DFT results

In experiments on bulk Sn2S3 (Pnma), the band gap is 1.14 eV (powder, optical measurement). When ottemannite tin sesquisulfide(010) surface (Pnma, orthorhombic) (t<sub>film</sub> = 7.6 Å) is calculated with HSE06@PBE, the computed bandgap energy is 2.47 eV. We ran r²SCAN on Sn<sub>2</sub>PbSiGe<sub>4</sub> (Pm, monoclinic) and found that its computed bandgap energy is 0.00 eV. When the (010) surface of Al3P2As (Imm2) (11.8 Å film) is calculated with PBE0@PBE, the computed bandgap energy is 2.35 eV. When SrCaTi2O6 (I-42m) is calculated with HSE06, the computed bandgap energy is 3.71 eV. When GaAlN<sub>2</sub>(100) surface (Pmn2<sub>1</sub>, orthorhombic) (t<sub>film</sub> = 4.7 Å) is calculated with HSE06@PBE, the computed bandgap energy is 2.89 eV. We ran rSCAN on TiSiCO<sub>6</sub> (P2, monoclinic) and found that its computed bandgap energy is 4.19 eV. When a (001) slab of titanium disilicide (~7 Å thick) is calculated with GGA-PBEsol, the computed bandgap energy is 0.00 eV. In experiments on Cu2ZnGeS4 (I-42m), the band gap is 2.25 eV (stannite, 300 K, direct). We ran GGA-PBEsol on stannite Cu2ZnGeS4 (I-42m) and found that its computed bandgap energy is 0.38 eV. We ran RPBE on Si<sub>3</sub>Ge<sub>2</sub>Sn (Cm, monoclinic) (remark: doubtful: the gap is so narrow that the bands may be crossed or inverted) and found that its computed bandgap energy is 0.14 eV. We ran RPBE on PdNiAu<sub>2</sub>(110) surface (P4/mmm, tetragonal) (t<sub>film</sub> = 6.2 Å) and found that its computed bandgap energy is 0.00 eV. We ran HSE06@PBE on Ca<sub>3</sub>BN<sub>3</sub>(110) surface (P4/mmm, tetragonal) (t<sub>film</sub> = 10.1 Å) and found that its computed bandgap energy is 1.77 eV. As measured, bulk TiTe2 (P-3m1) has a band gap of 0 eV (metallic, no gap). We ran PBE+D3(BJ) on a sheet of 1T-TiTe2 (P-3m1) (3 layers) and found that its computed bandgap energy is 0.00 eV. We ran GGA-PBEsol on a (001) film of MoGe2 (about 8 Å thick) and found that its computed bandgap energy is 0.00 eV. In the lab, KBi2 (Fd-3m) shows a band gap of 0 eV (a metal, no gap). When KBi<sub>2</sub> (Fd-3m, cubic) is calculated with LDA, the computed bandgap energy is 0.00 eV. When PbSiC<sub>2</sub> (P3m1, trigonal) is calculated with GGA-PBE, the computed bandgap energy is 0.66 eV. Experiment gives bulk TaTe4 (P4/mcc) a band gap of 0 eV (metallic, no gap). We ran GGA-PBE on tantalum tetratelluride(100) surface (P4/mcc, tetragonal) (t<sub>film</sub> = 6.6 Å) and found that its computed bandgap energy is 0.00 eV. We ran WC on Pt<sub>2</sub>Al<sub>9</sub> (P2<sub>1</sub>/c, monoclinic) and found that its computed bandgap energy is 0.00 eV. Experiment gives Al2O3 (C2/m) a band gap of 7.4 eV (θ). We ran LDA on θ-alumina and found that its computed bandgap energy is 4.28 eV. We ran vdW-DF on SiGe5 (P21) and found that its computed bandgap energy is 0.20 eV. When the (11-20) surface of Mg2SSe (R3m) (6.2 Å film) is calculated with GGA-PBE, the computed bandgap energy is 2.72 eV. We ran HSE06 on Cs<sub>2</sub>NaScF<sub>6</sub>(110) surface (Fm-3m, cubic) (t<sub>film</sub> = 12.1 Å) and found that its computed bandgap energy is 7.79 eV. When ZrTi3N4 (P4/mmm) is calculated with GGA-PBE, the computed bandgap energy is 0.00 eV. When a sheet of In4Ga2Se5S (Cm) (2 layers) is calculated with LDA, the computed bandgap energy is 0.94 eV. We ran HSE06@PBE on Mo<sub>4</sub>S<sub>3</sub>Se<sub>5</sub> (Pm, monoclinic) and found that its computed bandgap energy is 1.27 eV.